Calculated properties

Within DFT (r2SCAN), VFeNi6 (P4/mmm) is found to have an average net Bader charge per V atom of 1.16 e, an average net Bader charge per Fe atom of 0.55 e and an average net Bader charge per Ni atom of -0.29 e. SBr4 (Ama2) was studied in r²SCAN+rVV10, where its shortest S–Br distance equals 2.24 angstrom and its dNN(Br–Br) equals 2.82 angstrom. Ti2NiPd (Pm) was studied in DFT (r2SCAN), where its elastic constant C11 equals 253 GPa, its elastic constant C12 equals 118 GPa, its elastic constant C13 equals 95.1 GPa, its elastic constant C22 equals 251 GPa, its elastic constant C23 equals 147 GPa and its elastic constant C33 equals 261 GPa. Within DFT (r2SCAN), CaAgGa (P-6m2) is found to have an imaginary dielectric function ε2 (interband only) at 0.5 eV of 8.9, an imaginary dielectric function ε2 (interband only) at 0.75 eV of 9.2, an imaginary dielectric function ε2 (interband only) at 1 eV of 19, an imaginary dielectric function ε2 (interband only) at 1.25 eV of 17, an imaginary dielectric function ε2 (interband only) at 1.5 eV of 24 and an imaginary dielectric function ε2 (interband only) at 2 eV of 9.7. TiCr3Ge2C2 (P3m1) was studied in DFT (r2SCAN), where its reflectance (λ = 450 nm) equals 50 %, its reflectance (λ = 550 nm) equals 49 %, its reflectance (λ = 633 nm) equals 52 % and its reflectance (λ = 650 nm) equals 53 %. Within DFT (r2SCAN), MgGa4O7 (C2/c) is found to have a modulus of rigidity (G) of 47.1 GPa, an elastic modulus (E) of 126 GPa, a Poisson's coefficient ν of 0.33, a crystal density of 4.68 g cm⁻³, an incompressibility K of 125 GPa and an AU of 1.2. Within DFT (r2SCAN), Ce2Pt8P (Amm2) is found to have a crystal density of 15.4 g cm⁻³. Within DFT (r2SCAN), Y3CuSiS7 (P6_3) is found to have a silicon electric field gradient (Vzz) of -0.92 ×10²¹ V/m² and an asymmetry parameter η of the Si EFG tensor of 0.00. BaSrPtZn (R3m) was studied in r²SCAN+rVV10, where its maximum ρλ over the transport axes equals 34.3 ×10⁻¹⁶ Ω m². C6H7N3O (C2/c) was studied in r²SCAN+rVV10, where its average volume per atom equals 9 Å^3/atom. In experiments on C6H7N3O (C2/c), the volume is 9.54 Å³/atom (293 K, diffraction). Within DFT (r2SCAN), Pr2O2Se (P-3m1) is found to have a mean Bader basin volume V_Bader of Pr of 18.5 Å3, a mean Bader basin volume V_Bader of O of 15.6 Å3 and a mean Bader basin volume V_Bader of Se of 32.5 Å3. Within DFT (r2SCAN), PtCu14Au (Amm2) is found to have a dNN(Cu–Cu) of 2.49 angstrom, a shortest Cu–Au distance of 2.57 angstrom and a shortest Pt–Cu distance of 2.57 angstrom.